Computed values

With DFT (r2SCAN), we obtain for Be substituting for Pd (next to 2 Pd and 8 Ti) in Ti3Pd5 in P4/mmm (10% Be) a unit-cell parameter a of 3.264 angstrom, a c-axis lattice parameter of 11.35 angstrom, an average of the 10 shortest interatomic distances from the doping site of 2.728 angstrom and a change in cell volume per atom of -1.571 %.
With SevenNet-l3i5 (machine-learned potential), we obtain for α-TeO2 (101) (8.1 Å thick) a surface energy of 0.29 J/m².
With DFT-PBEsol, we obtain for tetragonal Li2AcBS4 in I-42m a second-order elastic constant C13 of 47.26 GPa, a second-order elastic constant C33 of 95.02 GPa, a second-order elastic constant C44 of 33.19 GPa, a Poisson's ratio (Voigt–Reuss–Hill average) of 0.279, a longitudinal acoustic velocity (polycrystalline average) of 5.158 km s⁻¹ and a transverse acoustic velocity vT in polycrystalline form of 2.855 km s⁻¹.
With DFT (r2SCAN), we obtain for the (110) surface of Ti2Nb2CN3 in P4mm (6.5 Å film) an average nearest-neighbour interatomic distance of 2.074 angstrom, a geometric slab thickness excluding atomic radii of 4.728 angstrom and a minimum distance between any two atoms of 1.985 angstrom.
Calculations on La_Tb in cubic TbB6 (terbium boride) in Pm-3m (on 1 of 4 sublattice sites) with optPBE-vdW yield an electronic density of states near the Fermi level (within about 0.4 eV) of 0.604 states/eV per atom, a spin polarization near the Fermi level of -82.20 %, a total spin magnetic moment of the cell of 16.42 μ_B and a maximum site-projected spin moment of 5.443 μ_B.
With PET-MAD-S 1.6 (machine-learned potential), we obtain for monoclinic AuAsTe in P21/c a wavenumber of the lowest-lying optical phonon at the Brillouin zone centre (negative if imaginary) of 16.66 1/cm.
With WC, we obtain for the (001) surface of La2NiAgZn in P21/m (20.7 Å film) (remark: doubtful: it includes the strain energy of another functional's geometry) a surface energy of 0.98 J/m².
With DFT-PBEsol, we obtain for neutral V_Pb in monoclinic PbTiO3 (lead titanium oxide) in P21/m (30-atom supercell, referenced to the pure elements) (remark: doubtful: it relaxed to a cell whose proportions differ from the given one's by over 8%) an energy of formation of 4.07 eV.
Calculations on rhombohedral LiErS2 (lithium erbium sulfide) in R-3m with DFT-PBEsol yield a volume of 19.2 Å3/atom.
With DFT-PBEsol, we obtain for trigonal Ta2C (tantalum carbide) in P-31m a ΔHf of -0.62 eV per atom. In the lab, Ta2C (P-3m1) shows a formation enthalpy of -200 kJ/mol (give or take 0.033, derived from data at 1,740 to 1,900 K, at 298 K, from equilibrium pressures of CO).
Calculations on the (100) surface of Pt7Ga2Sn in I4/mmm (6.1 Å film) with hybrid DFT (HSE06) yield an electronic density of states near the Fermi level (within about 0.2 eV) of 0.349 states/eV per atom.
With DFT-PBEsol, we obtain for orthorhombic Ta2Ru5Rh intermetallic in Amm2 a volume of 14.3 Å3/atom.
With DFT-PBEsol, we obtain for the (10-10) surface of hexagonal CoGa2Al6 intermetallic in P-62m (17.8 Å thick) a vacuum work function of 4.35 eV.
With optPBE-vdW, we obtain for tetragonal Ta2VCr intermetallic in P4/mmm an electronic density of states near the Fermi level (within about 0.4 eV) of 1.409 states/eV per atom and an excess enthalpy over a mechanical mixture of P4/mmm V3Cr and P4/mmm Ta3Cr of -0.407 meV per atom.
Calculations on a freestanding sheet of rhombohedral Sb2SSe2 in R-3m (2 monolayers) with r²SCAN+D3(BJ) yield a calculated minimum direct energy gap of 0.519 eV. In the lab, Sb2SSe2 (alloy, Pnma) shows a band gap of 1.25 eV (nanostructure, optical absorption).
With DFT (r2SCAN), we obtain for Ag_Ni (12-fold site) in monoclinic Ca3Ni7B2 (calcium nickel boride) in C2/m (on 1 of 21 sublattice sites) a unit-cell parameter a of 8.907 angstrom, a b-axis length of 5.125 angstrom, a c-axis lattice parameter of 7.687 angstrom, an average of the 2 shortest interatomic distances from the doping site of 2.281 angstrom and a change in cell volume per atom of 2.008 %.